DFT results

| formula | space group | system | expt. | theory | calculated energy gap [eV] |
|---|---|---|---|---|---|
| rhombohedral sodium hexafluorogallate | R3 | - | - | TASK | 9.58 |
| BiTeCl | P63mc | - | band gap = 0.77 eV (an absorption edge that doping may raise slightly, at 5 K, by infrared transmission, on thin flakes) | DFT-HSE06 | 1.81 |
| tetragonal LiCuTe | P4/nmm | - | - | r2SCAN+D4 | 1.51 |
| rhombohedral Ag₂ZrBr₆ | R3̄ | - | - | DFT-HSE06 | 2.94 |
| monoclinic Sr₂InN | Pm | - | - | DFT-HSE06 | 0.00 |
| BaTe2O7 | I4/mmm | no spin | - | r2SCAN+rVV10 | 0.00 |
| Pb2ZnSi2O7 | P-421m | - | - | DFT-HSE06 | 4.05 |
| monoclinic Tl₂C₂O₅ | C2/c | - | - | DFT-HSE06 | 4.33 |
| tetragonal LaUTe₂ | P4/mmm | - | - | DFT-r2SCAN | 0.00 |
| trigonal LiBiWO₆ | P312 | - | - | r2SCAN+rVV10 | 1.40 |
| Ga2TeS2 | I41md | - | - | DFT-HSE06 | 3.05 |
| monoclinic Ga₁₅AlO₁₆(OH)₁₆ | Pm | - | - | DFT-HSE06 | 5.56 |
| monoclinic ordered In₀.₅Al₀.₅F₂ | C2/c | - | - | DD-r2SCANH with spin-orbit coupling | 4.10 |
| trigonal BaSrAlGe | P3m1 | - | - | r2SCAN+rVV10 | 0.00 |
| rhombohedral NaAcSe₂ | R3̄m | - | - | DFT-r2SCAN | 2.75 |
| tetragonal Sr₃Sc₂O₅Br₂ | I4/mmm | - | - | DD-r2SCANH with spin-orbit coupling | 7.08 |